DFT results

Sr₂ZrGeO₆ (R-3, no. 148) / HSE06 / calculated least direct gap: 6.06 eV / calculated band gap with spin-orbit coupling: 6.04 eV
Na₂Ti₄O₉ (P2₁/m, no. 11) / r2SCAN / bulk modulus: 80 GPa
Bi₃MoO₆Cl₃ (C2/m, no. 12) / r²SCAN+D4 / density: 6.84 g/cm³
Y₂O₂(SO₄) (C2/c, no. 15), (20-1) facet / r²SCAN+rVV10 / surface energy: 0.98 J/m²
HfZr₄N₄ (I4/m, no. 87) / r2SCAN / shear modulus: 123 GPa / Young's modulus: 311 GPa
K₂Cu₃SnO₆ (P-3m1, no. 164) / r²SCAN+U+rVV10 / density: 4.52 g/cm³ / energy above competing phases: 38 meV/atom
BaPbHf2O6 (Fm-3m) / r2SCAN / density: 9.24 g/cm³ / cohesive energy: 6.67 eV/atom
BaNi₂P₄ (Cccm, no. 66) / r2SCAN / energy above competing phases: 23 meV/atom / states at Fermi level: 0.37 per eV per atom
MnAl₇F₂₄ (P-1, no. 2) / r²SCAN0 (remark: the magnetic order is undecided) / net moment: 0.12 μB per atom
Ba₂Y₂Bi₃ (R-3m, no. 166) / r²SCAN+rVV10 / exfoliation energy: 37.3 meV/Å² / exfoliation energy without the dispersion term: 30.3 meV/Å²
FeNi₁₂Ga₂Sb (I4/mmm, no. 139), (112) facet / r2SCAN / surface energy: 2.12 J/m²
ordered Ga₀.₂₅Al₀.₇₅GeAsO₆ (Pmm2, no. 25) / r²SCAN+rVV10 / density-of-states mass of the electrons: 0.33 mₑ / density-of-states mass of the holes: 1.39 mₑ / electrons' least distance to the next band, among the states near their edge: 1.49 eV / electron mass in the lightest direction: 0.30 mₑ / electron mass in the heaviest direction: 0.36 mₑ / distance from the electrons' edge to the other spin's: 0.00 eV
YAlI2Br4 (P-1) / r²SCAN+D4 / net moment: 0.00 μB per atom
Zn₂GaPN₄ (P2₁, no. 4) / r2SCAN / density: 5.60 g/cm³ / energy above competing phases: 11 meV/atom / cohesive energy: 4.14 eV/atom
DyAl₃C₃ (Pbca, no. 61) / HSE06 (remark: 4f levels left out) / calculated band gap: 0.52 eV
BaPdSe₂ (Cmcm, no. 63) / HSE06 / calculated band gap: 1.15 eV
KAgGa₂O₄ (Pc, no. 7) / HSE06 / calculated band gap: 2.89 eV
Sr₃SiO₅ (I4/mcm, no. 140) / DD-RSH-CAM with spin-orbit coupling / calculated excess of the least direct gap over the band gap by DD-RSH-CAM: 0.02 eV
Rb₂₄La₇ReO₂₄ (Pm, no. 6) / r²SCANh (remark: the magnetic order is undecided) / largest atomic moment: 0.53 μB / magnetisation: 0.02 T
Pd₃Al (Pm-3m, no. 221) / r2SCAN / bulk modulus: 182 GPa
Mg₂CdAs₂ (P6₃mc, no. 186), (11-20) facet / r2SCAN / surface energy: 0.52 J/m²
SrSi₄O₉ (Ama2, no. 40) / r2SCAN / calculated band gap: 5.40 eV
SrAl₂Ge₂O₈ (P-3, no. 147) / HSE06 / calculated band gap: 5.73 eV
T2-Mo₅SiB₂ / r2SCAN / bulk modulus: 285 GPa [expt.: bulk modulus 277 GPa (single crystal, isotropic average of single-crystal elastic constants)]
SiTeS (P-1, no. 2) / r²SCAN+D4 / density: 3.48 g/cm³ / energy above competing phases: 27 meV/atom
Ba₃Sr₃ScInIr₂O₁₂ (R32, no. 155) / r2SCAN / density: 7.18 g/cm³ / cohesive energy: 5.50 eV/atom
X2-Y2SiO5 (C2/c), carriers: electrons / HSE06 with spin-orbit coupling where it matters, over all directions / mean electron mass: 0.58 electron masses
BaBON (P2₁/c, no. 14) / DD-RSH-CAM / calculated band gap by DD-RSH-CAM: 5.24 eV
Cs2Hf4Zr2C3O6 (P21/c) / r2SCAN / shear modulus: 41 GPa / Young's modulus: 110 GPa
Ba₃Zr₂S₇ (Pnma, no. 62) / HSE06 / calculated band gap: 1.58 eV [expt.: Ba3Zr2S7 (P42/mnm): band gap 1.28 eV (single crystal, 295 K, photoluminescence peak)]
Na₃Sr₂₄Ca₄₆P₄₇ (P31m, no. 157) / LAK / energy of formation: -1.26 eV per atom
HgZnSbI (Pmma, no. 51), (001) facet / r²SCAN+rVV10 / ionization potential: 5.18 eV